PBE+D3(BJ) gives trigonal InGa3Te2Se2 (P3m1) (-3% biaxial strain in the (0001) plane) a volume of 27 Å³ per atom. PBE predicts that tetragonal SnPbSeTe (P4/mmm) (+3% uniaxial strain along [001]) has a theoretical band gap of 0.0 eV. PBE gives tetragonal Sr2RuHfO6 (P4/mmm) (remark: doubtful) a spin polarisation near the Fermi level of -42.29 % and a largest spin moment on one atom of 1.364 μB. PBEsol predicts that monoclinic Pt2NiCu3 (Cm) (-3% biaxial strain in the (001) plane) (remark: doubtful) has an energy relative to the unstrained cell of 30.57 meV/atom. PBEsol predicts that MoRu (Pm-3m) has a density of states within about 0.2 eV of the Fermi level of 2.265 states/eV per atom, a mean Fermi velocity of 3.170 10⁵ m/s and a largest spin moment on one atom of 0.002 μB. r2SCAN predicts that monoclinic Mg3Zn3Al4N8 (C2) (-3% uniaxial strain along [010]) has an energy relative to the unstrained cell of 6.682 meV/atom and a uniaxial stress, positive in tension of -6.366 GPa. r2SCAN gives PbCaHf2O6 (P4/mmm) (remark: doubtful) a volume of 14 Å³ per atom. LDA gives orthorhombic P (phosphorus) (Cmce) a volume of 17 Å³ per atom. Experiment gives it a volume of 19.03 Å³/atom (293 K, diffraction). PBEsol gives trigonal ordered Sn0.25Ge0.375Si0.375 (P3m1) (remark: doubtful: it includes the strain energy of another functional's geometry) an energy of formation of 0.1 eV per atom. PBEsol predicts that rhombohedral LaFeO3 (lanthanum ferrite) (R-3c) (at 4 GPa) has a net moment of 0.6 μB per atom. Experiment gives LaFeO3 (orthorhombic perovskite, Pnma) at ambient pressure a saturation moment per atom of 0.0088 μB (single crystal, in a saturating field, weak ferromagnetic moment of canted antiferromagnet, bulk). PBE predicts that rhombohedral NaCrTe2 (R-3m) has a density of 5.149 g/cm³, a mean distance to the nearest neighbour of 2.890 Å, a lattice constant a of 4.077 Å, a lattice constant c of 22.19 Å and a mean distance from the Te site to its 3 nearest neighbours of 2.771 Å. CHGNet 0.3.0 (machine-learned potential) predicts that orthorhombic ZrOHCl (Pmm2) (-1.6% biaxial strain in the (001) plane) (remark: doubtful: it relaxed to a cell whose proportions differ from the given one's by over 8%) has a volume of 14 Å³ per atom. rSCAN gives trigonal Ir2AgCuAl12 (P3m1) a density of states within about 0.4 eV of the Fermi level of 0.284 states/eV per atom. PBEsol predicts that trigonal GaAlNP (P3m1) has a lattice constant a of 3.500 Å, a lattice constant c of 5.817 Å, a density of 3.812 g/cm³, a mean distance to the nearest neighbour of 2.035 Å, a shortest distance from Al to its first shell of neighbours of 1.887 Å and a longest distance from Al to its first shell of neighbours of 1.887 Å. PBEsol gives tetragonal Ta2Si (ditantalum silicide) (I4/mcm) (-1% biaxial strain in the (100) plane) a density of states at the Fermi level of 0.515 states/eV per atom. PBEsol predicts that wurtzite magnesium sulfide (P63mc) has a theoretical band gap of 3.3 eV. PET-OMat-S (machine-learned potential) predicts that rock-salt YP (Fm-3m) (remark: without LO-TO splitting) has a top optical phonon of 220 cm⁻¹. PW91 predicts that orthorhombic PdPtSi2 (Pmn21) has a density of states within about 0.2 eV of the Fermi level of 0.268 states/eV per atom. r2SCAN predicts that rhombohedral AgPO3 (silver metaphosphate) (R3m) has a mean electron mass of 0.46 electron masses. r²SCAN+rVV10 gives a freestanding sheet of GaTe (gallium telluride) (on the lattice of GaSe) a mean electron mass of 0.28 electron masses. PBEsol gives rock salt lead selenide (+1% biaxial strain in the (111) plane) a volume of 29 Å³ per atom. Experimentally, unstrained PbSe (Fm-3m) has a volume of 28.45 Å³/atom (120 K, diffraction). PBEsol predicts that PdNiSi2 (Pmc21) (+2% uniaxial strain along [001]) has a lattice constant a of 3.322 Å, a lattice constant b of 5.844 Å, a lattice constant c of 5.453 Å, a density of 6.941 g/cm³, a mean distance to the nearest neighbour of 2.330 Å and a shortest distance from Pd to its first shell of neighbours of 2.405 Å. PBE predicts that orthorhombic CdZnSeS (Pmm2) (-1% biaxial strain in the (001) plane) has a volume of 25 Å³ per atom. MACE-MPA-0 (machine-learned potential) gives rhombohedral NbTi3C4 (R-3m) (+1% biaxial strain in the (0001) plane) a volume of 11 Å³ per atom.